According to MACE-MPA-0+D3(BJ) (machine-learned potential), a freestanding sheet of monoclinic Ga4In2Se3Te3 (Cm) (1L) has an energy of cleavage of 0.33 J m⁻².
According to r2SCAN, monoclinic Sr-In-Bi compound Sr2In3Bi2 (C2/m) has an enthalpy of formation of -0.51 eV atom⁻¹.
According to HISS, the (110) surface of Rb3CrH6 (Fm-3m) (6.2 Å film) has a maximum local spin moment of 2.433 Bohr magnetons.
At the BLYP level, rhombohedral O7SeZr5 (R3m) shows a DOS near E_F (about ±0.4 eV) of 0.281 states/eV per atom.
Experiment gives undoped As2SnZn (I-42d) a band gap of 0.7 eV (polycrystal, thermal gap from Arrhenius slope of high-temperature conductivity). According to HSE06, the point defect Mn(Zn) in chalcopyrite As2SnZn (1/8 substitution) has a calculated largest eigenvalue gap in the neighborhood of the Fermi level of 0.599 eV, a calculated energy separation between the highest filled and lowest empty states of 0.599 eV, a net spin magnetization integrated over the cell of 5 Bohr magnetons and a maximum local spin moment of 4.465 Bohr magnetons.
At the r2SCAN+D3(BJ) level, monoclinic Ga5InSe5Te (Cm) shows an enthalpy of formation of -0.62 eV atom⁻¹.
According to HSE12s, the (010) surface of Ba2SiO4 (P21/m) (5.7 Å film) has a calculated direct gap E_g,dir of 4.597 eV.
According to SCAN+rVV10, the (1 0 1) facet of tetragonal Cs-Sr-Bi compound CsSrBi (P4/nmm) (film thickness 9.6 Å) has an E_vac − E_VBM of 2.76 eV.
At the AM05 level, a (100)-oriented film of AsFSrZn (thickness ≈ 8 Å, Bi substituted for the outermost As) shows a calculated bandgap of 0.24 eV.
According to HSE06, the point defect Ga(Pt) in gamma′-AlPt3 (1/24 substitution) has a DOS near E_F (about ±0.4 eV) of 0.365 states/eV per atom.
According to r2SCAN, the point defect Br(B) (site 4 of 4) in β-B3Si (1/48 substitution) (remark: doubtful: the cell isn't fully relaxed) has an energy of substitution of 7.17 eV.
At the LDA level, the (10-10) facet of trigonal Fe-Co-Ni compound Fe6Co5Ni (P-3m1) (film thickness 10.3 Å) (remark: doubtful: it includes the strain energy of another functional's geometry) shows an E_surf of 3.31 J m⁻².
According to HSE06, the point defect Na(Mn) in D019 GeMn3 (1/18 substitution) (remark: doubtful: it includes the strain energy of another functional's geometry) has an energy of substitution of -0.41 eV.
At the PBEsol level, tetragonal Al4GeSnTe2 (I-4) shows a direction-averaged hole mass m_h (harmonic mean) of 0.183 m₀ and a mixing enthalpy with respect to I-42d Al2GeTe and I-42d Al2SnTe of 6.037 meV/atom.
At the r2SCAN+SOC level, the point defect Pb(Ga) in hexagonal Zr3GaN2 (zirconium gallium nitride) (P6_3/mmc) (1/6 substitution) shows a DOS near E_F (about ±0.4 eV) of 0.395 states/eV per atom.
According to SOGGA, the neutral point defect V(Cu) (next to 12 Cu) in tetragonal Ag-Cu compound AgCu9 (P4/m) (copper-rich, 30 atoms/cell) (remark: doubtful: it includes the strain energy of another functional's geometry) has a formation enthalpy of 1.54 eV.
At the PBEsol level, tetragonal Ni8Sb (nickel antimonide) (I4/mmm) shows a v_t (polycrystal) of 2.883 km/s and a Debye temperature from elastic constants of 429.6 K.
According to N12, the neutral point defect V(N) (site 1 of 4) in orthorhombic Sc5In3N8 (scandium indium nitride) (Pmmm) (32-atom cell, μ_i = μ_i(pure element)) (remark: doubtful: it includes the strain energy of another functional's geometry) has a formation enthalpy of 1.24 eV.
According to r2SCAN, VCrFe10Pd4 (Cmmm) (remark: doubtful) has a DOS near E_F (about ±0.4 eV) of 0.779 states/eV per atom, a spin polarization near the Fermi level of -38.18 % and a maximum local spin moment of 3.068 Bohr magnetons.
At the r2SCAN level, the point defect N(O) (site 3 of 4) in monoclinic Cu4In3GaO8 (copper indium gallium oxide) (P2/m) (1/16 substitution) shows an energy of substitution of 4.06 eV.
At the LDA level, rhombohedral BaNi2Ge (barium nickel germanide) (R-3m) shows a calculated bandgap of 0.00 eV.
According to PBEsol, the neutral point defect Se(Cl) in monoclinic Cl2Ni3O10Se4 (C2/m) (simulation box of 38 atoms) (remark: not the ground state) has a net spin magnetization integrated over the cell of 11 Bohr magnetons and a maximum local spin moment of 1.543 Bohr magnetons.
At the MACE-MPA-0 (machine-learned potential) level, the (11-20) facet of trigonal O6PtSrTe (P312) (film thickness 7.9 Å) shows an E_surf of 1.27 J m⁻².
According to r2SCAN+SOC, the (0 1 0) facet of monoclinic Br2ClInSr (P2_1/m) (film thickness 14.1 Å) has an E_vac − E_CBM of 2.28 eV.
At the PBEsol level, the (010) surface of BaPtAuBiSb (P21/m) (9.6 Å film) shows an E_vac − E_F of 3.73 eV.
According to LDA, a neutral H interstitial in Zn13Al2 (R-3m) (30-atom cell, Al-rich) (remark: doubtful: it includes the strain energy of another functional's geometry) has a formation enthalpy of 1.04 eV.
According to mBEEF, the (11-20) facet of rhombohedral Cd4SSe4Zn (R3m) (film thickness 8.4 Å) has an E_vac − E_VBM of 6.22 eV.
According to PET-OMat-S+D3(BJ) (machine-learned potential), BiSbS2I2 (Pmn21) has an isotropic shear modulus μ (Hill approximation) of 10.86 GPa, a modulus of elasticity (Hill average) of 27.91 GPa and an isotropic Poisson ratio (VRH) of 0.285.
At the r2SCAN level, monoclinic Y-Fe-In compound Y2Fe2In (P2/m) shows a V/N of 20.7 Å^3/atom.
At the r2SCAN level, the (1 0 0) facet of tetragonal BCaCo2P (I4mm) (film thickness 7.2 Å) shows a DOS near E_F (about ±0.2 eV) of 0.504 states/eV per atom.
At the r2SCAN level, the point defect P(Se) (site 4 of 8) in triclinic Cu4Ga3AlSe8 (copper gallium aluminum selenide) (P1) (1/16 substitution) shows a cell length a of 5.588 Å, a lattice parameter b of 6.797 Å, a cell length c of 10.44 Å, a mean distance between the dopant and its 4 nearest neighbours of 2.265 Å and a change in average atomic volume of -0.783 %.
According to PET-OMat-S (machine-learned potential), a neutral Ag-on-Ga antisite (4-fold site) in Sr2Au4AgGa3 (C222) (30-atom cell, from the pure elements) has a formation enthalpy of 0.19 eV.